crystal	symmetry	case	functional	remark	IP [eV]	observed
2H-WTe2	-	2D slab, number of layers: 2	DFT-r2SCAN	-	4.75	-
Sb2Se3	-	antimony-site tin (Sn(Sb)) in a sheet, 1-in-14 replacement	DFT-PBE	-	5.22	-
Ga5AlP6	No. 8	(010) surface plane, 11.5 Å slab	DFT-PBE	-	5.42	-
rock-salt LiF	-	(110) surface plane, 9.9 Å slab	HSE06@PBE	-	8.98	LiF (Fm-3m): ionisation energy 12 eV (approximate value, top of F 2p valence band)
B4PN3	-	2D slab	DFT-PBE	-	5.25	-
LiO4I	I41/a	sheet, 5 layers	DFT (LDA)	-	8.86	-
Sn3S2Se4	Cm	sheet, 2 layers	PBE+D3(BJ)	doubtful	5.85	-
zinc-blende CdS	No. 216	(110) surface plane, 12.6 Å slab	DFT (LDA)	-	6.06	CdS (phase not stated): ionisation energy 6.7 eV (single crystal, (110) face, 1x1 surface)
AlCl3	C2/m	sheet, 4 layers	r2SCAN+D3(BJ)	-	8.14	-
ordered In0.5Al0.5N	No. 122	(110) surface plane, 10.0 Å slab	DFT-HSE06	-	6.05	-
HfVO4	No. 65	(010) surface plane, 6.6 Å slab	DFT-r2SCAN	-	5.38	-
ordered Sb2Se1.5Te1.5	No. 6	2D slab, number of layers: 2	PBE+D3(BJ)	doubtful	5.19	-
rutile GeO2	-	(100) surface plane, 11.1 Å slab	DFT-HSE06	-	9.80	-
ordered Hg0.5Mg0.5Te	No. 160	(11-20) surface plane, 9.2 Å slab	DFT-PBEsol	-	5.38	-
ordered Ge0.5Si0.5O2	No. 113	(100) surface plane, 4.3 Å slab	DFT-PBEsol	-	8.68	-
CaGeSi	R3m	(11-20) surface, 9.8 Å film	DFT-r2SCAN	-	3.25	-
AlInO3	No. 194	(10-10) surface plane, 5.7 Å slab	DFT-r2SCAN	-	6.21	-
B2 KI	-	(110) surface plane, 15.4 Å slab	DFT-PBE	-	5.03	KI (Fm-3m): ionisation energy 7 eV (approximate intrinsic photoelectric threshold, photoemission threshold)
Ga2TeSe	R3m	sheet, 3 layers	PBE0@PBE	doubtful	5.04	-
ScCu2AlO4	P-3m1	(11-20) surface, 4.5 Å film	AM05	-	4.14	-
zinc-blende InP	F-43m	(110) surface, 4.2 Å film	HSE06@PBE	-	5.82	ionisation energy 5.69 eV ((110) face, photoelectric threshold)
ordered Mg0.5Cd0.5S	No. 156	(11-20) surface plane, 6.1 Å slab	HSE06@PBE	-	6.87	-
half-Heusler LuAuSn	-	(110) surface plane, 4.7 Å slab	DFT-r2SCAN	-	3.91	-
Cu2GaAlO4	Pnnm	(001) surface, 4.4 Å film	LAK	-	4.68	-